Calculated properties

crystal & space group & case & lab value & functional & mean atomic volume [Å³/atom] \\
\hline
EuWO2N & P4/mmm & - & - & r²SCAN & 12 \\
tetragonal EuBeCl$_4$ & I4$_1$/amd & - & - & r²SCAN & 25 \\
orthorhombic Mg$_2$PtCuIn$_2$ & Fdd2 & - & - & GGA-PBE & 20 \\
monoclinic Li$_3$AlMo$_2$O$_6$ & C2/m & - & - & r2SCAN+U & 10 \\
cubic K$_2$NaInF$_6$ & Fm$\bar{3}$m & - & - & HSE & 16 \\
BaTa2O6 & Fm-3m & - & - & r²SCAN & 14 \\
trigonal KB$_2$O$_3$F & P$\bar{3}$ & - & - & r²SCAN & 11 \\
tetragonal yttrium oxyfluoride & - & - & YOF (R-3m): volume = 13.10 Å³/atom (diffraction) & HSE & 13 \\
tetragonal Ag$_4$U$_3$O$_{11}$ & P4/mmm & - & - & r2SCAN+U & 17 \\
tetragonal Ra(PF$_6$)$_2$ & P$\bar{4}$m2 & - & - & r2SCAN+rVV10 & 15 \\
BaMgHgAs2 & Pnma & - & - & r2SCAN+rVV10 & 26 \\
rhombohedral LiCr$_2$RuO$_6$ & R3 & - & - & r²SCAN & 10 \\
rhombohedral LiBaAsP$_6$ & R3 & - & - & r²SCAN & 30 \\
monoclinic sodium lutetium tungstate & C2/c & - & - & GGA-PBEsol & 13 \\
Nb3Hg & Pm-3n & - & - & r²SCAN & 18 \\
orthorhombic BaCu$_2$O$_4$ & Cmmm & - & - & r2SCAN+rVV10 & 15 \\
Zr2Nb7Ga & P4/mmm & - & - & GGA-PBE & 19 \\
orthorhombic AgBiSBr$_2$ & Cmcm & - & - & r2SCAN+rVV10 & 26 \\
Na2Cd3Pb & P63/mmc & - & - & r²SCAN & 26 \\
Ga1 Tc1 Ti2 & F-43m & - & - & r²SCAN & 15 \\
rhombohedral BaSr$_3$Nb$_2$Mo$_2$O$_{12}$ & R32 & - & - & r²SCAN & 13 \\
orthorhombic LaH(CN$_2$) & Cmcm & - & - & r2SCAN+rVV10 & 13 \\
monoclinic lithium metavanadate & C2 & - & - & r2SCAN+U & 13 \\
orthorhombic Au$_2$InGaSe$_4$ & I222 & - & - & r2SCAN+rVV10 & 25 \\
K2SnBr6 & P21/c & - & - & GGA-PBE & 36 \\
monoclinic Ca$_2$FeCrO$_6$ & P2$_1$/c & - & - & r2SCAN+U & 11 \\
CuCdBS3 & Cm & - & - & HSEsol & 17 \\
rhombohedral PbSn(BO$_3$)$_2$ & R$\bar{3}$c & - & - & r²SCAN & 12 \\
monoclinic osmium dioxide & P2$_1$/c & - & OsO2 (P42/mnm): volume = 10.75 Å³/atom (diffraction) & GGA-PBEsol & 10 \\
orthorhombic LaEu$_2$Pd$_4$As$_4$ & Pmmm & - & - & r²SCAN & 21 \\
NaMg4Sb3 & R-3m & no spin & - & r2SCAN+rVV10 & 28 \\
monoclinic Sc$_6$BeP & P2$_1$/m & - & - & r²SCAN & 21 \\